Calculated properties

Compound, Space group, Case, experimental value, Functional, Remark, Result
orthorhombic LaAuS2, "Pmma, #51", -, -, HISS, -, computed min. direct gap 1.523 eV; directionally averaged hole effective mass (harmonic mean) 0.463 m_e; VRH shear modulus G 26.46 GPa; Young's modulus (Voigt–Reuss–Hill average) 68.21 GPa; Poisson's ratio (Voigt–Reuss–Hill average) 0.289; longitudinal wave velocity of the polycrystalline aggregate 3.692 km s⁻¹
orthorhombic BaSrMgAs2, "Cmc21, #36", -, -, PET-OMAD-S+D3(BJ) (machine-learned potential), -, B_0 41 GPa
orthorhombic NbMo, "Imma, #74", -, -, DFT (LDA), -, lowest ω_opt(Γ) (< 0 if imaginary) 187.3 cm-1
tetragonal LaRu2Ga2B, "P4/mmm, #123", -, -, SevenNet-l3i5 (machine-learned potential), without LO-TO splitting, ω_max(Γ) 396 cm-1
trigonal NbVN2, "P3m1, #156", -, -, HISS+SOC, -, DOS within ~0.2 eV of E_F 0.157 states/eV per atom; mean magnitude of the group velocity on the Fermi surface 5.629 10⁵ m/s
AgCNTe, Pnnm, -, -, evGW0@r2SCAN, -, computed min. direct gap 3.343 eV
Mo2SnPb3, Fmm2, -, -, r2SCAN+SOC, -, volume per atom 22.1 Å^3/atom
YFI2, P63/mmc, -, -, DFT (LDA), -, computed min. direct gap 2.334 eV
monoclinic Pb6S2TeSe3, "Cm, #8", -, -, r2SCAN+rVV10, -, computed energy band gap 0.70 eV
monoclinic HfSn2PtS8, "C2/m, #12", "(100) biaxial strain, ε = +3%", -, BEEF-vdW, -, total energy per atom referenced to zero strain 7.449 meV per atom; mean in-plane stress (negative in compression) 1.645 GPa
rhombohedral HgIn2Se2, "R-3m, #166", -, -, mBEEF, -, average electron effective mass 0.21 m_e
monoclinic InSbF6, "C2/m, #12", -, -, DFT-r2SCAN, without LO-TO splitting, ω_max(Γ) 553 cm-1
tetragonal ordered ScMg0.5Zn0.5, "P4/mmm, #123", -, -, PET-MAD-S 1.6 (machine-learned potential), -, lowest ω_opt(Γ) (< 0 if imaginary) 138.0 cm-1
LuCuO2, P63/mmc, -, -, TM, doubtful, directionally averaged hole effective mass (harmonic mean) 4.932 m_e
trigonal ordered AlP0.5As0.5, "P3m1, #156", "(0001) biaxial strain, ε = -1.2%", -, DFT-r2SCAN, -, total energy per atom referenced to zero strain 3.809 meV per atom; mean in-plane stress (negative in compression) -2.385 GPa
tetragonal BaCuGaSn2, "I4mm, #107", -, -, PET-OMat-S (machine-learned potential), -, B_0 48 GPa
rock-salt GaTe, Fm-3m, +0.75% biaxial strain in the (001) plane, -, optB88-vdW, -, lowest ω_opt(Γ) (< 0 if imaginary) 59.21 cm-1
Al5N2As3, R3m, -, -, SevenNet-0 (machine-learned potential), -, lowest ω_opt(Γ) (< 0 if imaginary) 52.86 cm-1
monoclinic CoSnSi, "P21/m, #11", -, -, DFT-r2SCAN, -, computed energy band gap 0.00 eV
Ag2SnGeBr6, R3, "-4.5% uniaxial strain along [0001], other dimensions held", -, DFT-HSE06, -, mean nearest-neighbour distance 2.675 Å; shortest Br–X distance (X in the first shell) 2.566 Å; longest Br bond length in the first coordination shell 3.344 Å
trigonal Ti3AlC2N2, "P3m1, #156", -, -, DFT-HSE06, -, computed energy band gap 0.00 eV
tetragonal ScRh2NiB, "P4/mmm, #123", -, -, DFT-HSE06, -, B_0 206 GPa
rhombohedral Mg2LaTaSe6, "R-3, #148", -, -, GAM, -, directionally averaged hole effective mass (harmonic mean) 0.332 m_e; VRH shear modulus G 23.82 GPa; Young's modulus (Voigt–Reuss–Hill average) 60.76 GPa; elastic constant C11 69.86 GPa; elastic constant C12 27.44 GPa
tetragonal MnNiCu2, "I4/mmm, #139", -, -, PBEsol+SOC, -, total magnetic moment per atom 1.04 Bohr magnetons per atom
rhombohedral potassium lutetium sulfide (KLuS2), "R-3m, #166", -, "optical gap 4.03 eV (at room temperature, by photoluminescence excitation, on Eu-doped single-crystalline platelets)", DD-r2SCANH, -, computed energy band gap 3.97 eV
tetragonal BaSiCl5F, "I4mm, #107", -, -, PET-MAD-S 1.6+D3(BJ) (machine-learned potential), -, volume per atom 32.0 Å^3/atom
Li2YGaTe4, I-4, -, -, DFT-HSE06, -, computed energy band gap 2.38 eV
tetragonal SbSeO, "I4/mmm, #139", -, -, DFT-r2SCAN, -, E_f -0.66 eV per atom
Na2TeI6, P-31m, -, -, optB88-vdW, without LO-TO splitting, ω_max(Γ) 181 cm-1
trigonal HfTi2GeC4, "P3m1, #156", -, -, GLLB-SC, -, average electron effective mass 0.60 m_e
trigonal ordered Ba0.25Sr0.75Al2, "P3m1, #156", -, -, DFT-r2SCAN, -, "theoretical density 3.521 g/cm³; mean nearest-neighbour distance 3.086 Å; a-axis length 5.929 Å; lattice parameter c 9.544 Å; ⟨d_NN⟩ (Sr site, 16-fold coordination) 3.493 Å"
rhombohedral In3AlP3As, "R3m, #160", -, -, PET-OMAD-S (machine-learned potential), -, "directionally averaged lattice thermal conductivity κ_L at 300 K 20.13 W m⁻¹ K⁻¹; κ_ph(300 K) perpendicular to the c axis 19.12 W m⁻¹ K⁻¹; lattice thermal conductivity in the c direction at 300 K 22.14 W m⁻¹ K⁻¹; mean phonon thermal conductivity κ_ph at 300 K, excluding phonon-isotope scattering 20.18 W m⁻¹ K⁻¹"